First-principles data

SrCo2Al9 (space group I41/amd) by r²SCAN → mean atomic volume 16.1 A^3/atom
CaNi₅Ge₂ (space group Immm) by r²SCAN → mean atomic volume 13.9 A^3/atom
Ba₄Mg₃Au₂ (space group C2/m) by r²SCAN → mean atomic volume 36.1 A^3/atom
La₂Rh₄SnGe₃ (space group P4̄m2) by r²SCAN → mean atomic volume 19.3 A^3/atom
KNaLaCl5 (space group C2/c) by r²SCAN+rVV10 → mean atomic volume 32.0 A^3/atom
C₁₀H₁₁NO₂ (space group P2₁) by r²SCAN+rVV10 → mean atomic volume 8.6 A^3/atom; vs expt.: volume = 9.42 Å³/atom (293 K, diffraction)
Sr2PrPaBi4 (space group P2/m) by r²SCAN+rVV10 → mean atomic volume 35.7 A^3/atom
La₂Pt₄In₃ (space group Cmce) by r²SCAN → mean atomic volume 21.6 A^3/atom
UNi₂Sn (space group Fm3̄m) by r²SCAN → mean atomic volume 17.1 A^3/atom; vs expt.: volume = 17.05 Å³/atom (diffraction)
Cs3I2F (space group Cmcm) by r²SCAN+rVV10 → mean atomic volume 44.3 A^3/atom
Ba₄YPt₃O₁₂ (space group C2/m) by r²SCAN → mean atomic volume 15.1 A^3/atom
NaLiB₄O₇ (space group Fdd2) by r²SCAN → mean atomic volume 9.2 A^3/atom
Ir₂Ge₅ (space group C2/c) by r²SCAN → mean atomic volume 16.9 A^3/atom
A-site-ordered spinel LiGaCr₄S₈ by r²SCAN → mean atomic volume 18.0 A^3/atom
ScZrCuGa (space group F4̄3m) by r²SCAN → mean atomic volume 18.0 A^3/atom
Ba3Mg7In2 (space group P2/m) by r²SCAN → mean atomic volume 33.0 A^3/atom
In₃Ga₃Sn₈ (space group Immm) by r²SCAN → mean atomic volume 26.1 A^3/atom
VRuAs (space group Pnma) by r²SCAN → mean atomic volume 14.6 A^3/atom
HfCo₂Au (space group P4/mmm) by r²SCAN → mean atomic volume 14.2 A^3/atom
SbSe (space group P-3m1) by r²SCAN+rVV10 → mean atomic volume 28.1 A^3/atom
NdMoO₄Br (space group P1̄) by r²SCAN → mean atomic volume 19.0 A^3/atom
AgZnAl₂ (space group R3m) by r²SCAN → mean atomic volume 15.8 A^3/atom
HfZr2NiPd3As4 (space group Pm) by r²SCAN → mean atomic volume 17.7 A^3/atom
Ti6BAs2 (space group P-62m) by r²SCAN → mean atomic volume 14.8 A^3/atom